Computed values

We ran GW (G0W0 from PBE) on Y2O2Se (yttrium oxyselenide) (P-3m1) (uniaxially strained by +2% along [0001]) and found that its calculated smallest valence-to-conduction band gap at the same k-point is 3.525 eV. We ran DFT (PBEsol) on Zr2TiO6 (P-3m1) (constrained to the HfZr2O6 lattice) and found that its calculated smallest valence-to-conduction band gap at the same k-point is 1.959 eV. When Ti2N2O (Cmc21) is calculated with HSE03, the calculated smallest valence-to-conduction band gap at the same k-point is 3.085 eV. We ran HSE06 hybrid DFT on Sn4Ge2SeTe5 (P3m1) and found that its calculated smallest valence-to-conduction band gap at the same k-point is 0.628 eV. When HfZrO4 (HZO) (Cmmm) is calculated with HSE06 hybrid DFT, the calculated smallest valence-to-conduction band gap at the same k-point is 5.354 eV. As measured, unstrained BaTiO3 (P4mm) has a smallest direct gap of 3.05 eV (298 K, optical absorption). When rhombohedral BTO (-2% equibiaxial strain in (0001)) is calculated with HSE06 hybrid DFT, the calculated smallest valence-to-conduction band gap at the same k-point is 4.227 eV. When WMoO6 (Amm2) is calculated with r2SCAN meta-GGA, the calculated smallest valence-to-conduction band gap at the same k-point is 1.925 eV. When spinel magnesium gallate (Fd-3m) (biaxially strained by -3% in the (001) plane, cell otherwise fixed) is calculated with HSE06@PBE, the calculated smallest valence-to-conduction band gap at the same k-point is 5.496 eV. We ran HSE06@PBE on AlGaIn4P6 (Cm) ([001], [010] shear strain component = +3.38%) and found that its calculated smallest valence-to-conduction band gap at the same k-point is 1.707 eV. When HfHgCO (P3m1) is calculated with HSE06@PBE, the calculated smallest valence-to-conduction band gap at the same k-point is 2.820 eV. When Zr2SrBaO6 (P4/mmm) is calculated with r2SCAN+rVV10, the calculated smallest valence-to-conduction band gap at the same k-point is 4.113 eV. When AlGa3P3As (Cm) (+1.6% equibiaxial strain in (001)) is calculated with HSE06@PBE, the calculated smallest valence-to-conduction band gap at the same k-point is 2.012 eV. When tetragonal silicon disulfide (I-42d) is calculated with DFT (PBEsol), the calculated smallest valence-to-conduction band gap at the same k-point is 2.963 eV. We ran DFT (PBEsol) on Si2GeO6 (C222) (at 5 GPa) and found that its calculated smallest valence-to-conduction band gap at the same k-point is 4.814 eV. Measurements on unstrained GeO2 (rutile, P42/mnm) find a band gap of 4.6 eV (single crystal, spectroscopic ellipsometry). We ran HSE06@PBE on alpha-cristobalite germania (P41212) (-1.6% equibiaxial strain in (110)) and found that its calculated smallest valence-to-conduction band gap at the same k-point is 5.291 eV. We ran DFT (PBEsol) on a 2D slab of BN (boron nitride) (in-plane εxx = εyy = -1.5%) and found that its calculated smallest valence-to-conduction band gap at the same k-point is 4.745 eV. When a 2D slab of MoWSe4 is calculated with SCAN, the calculated smallest valence-to-conduction band gap at the same k-point is 1.538 eV. We ran DFT (PBEsol) on antifluorite K2O (Fm-3m) (-0.8% uniaxial strain along [111]) and found that its calculated smallest valence-to-conduction band gap at the same k-point is 2.379 eV. We ran DFT (PBE) on Zn5Mg3O8 (Pm) (uniaxially strained by -1% along [001]) and found that its calculated smallest valence-to-conduction band gap at the same k-point is 1.574 eV. We ran HSE06@PBE on La2MgS4 (Fd-3m) (at 1.5 GPa) and found that its calculated smallest valence-to-conduction band gap at the same k-point is 2.600 eV. When Mg2PBr (P3m1) is calculated with PBEsol+D3(BJ), the calculated smallest valence-to-conduction band gap at the same k-point is 1.726 eV. We ran HSE06 hybrid DFT on Ti3HfO8 (Immm) and found that its calculated smallest valence-to-conduction band gap at the same k-point is 3.727 eV. When CdK6Cl8 (Fm-3m) is calculated with DFT (PBE), the calculated smallest valence-to-conduction band gap at the same k-point is 4.090 eV. When marcasite FeS2 (Pnnm) (-1.5% biaxial strain in the (001) plane) is calculated with r2SCAN meta-GGA, the calculated smallest valence-to-conduction band gap at the same k-point is 1.754 eV.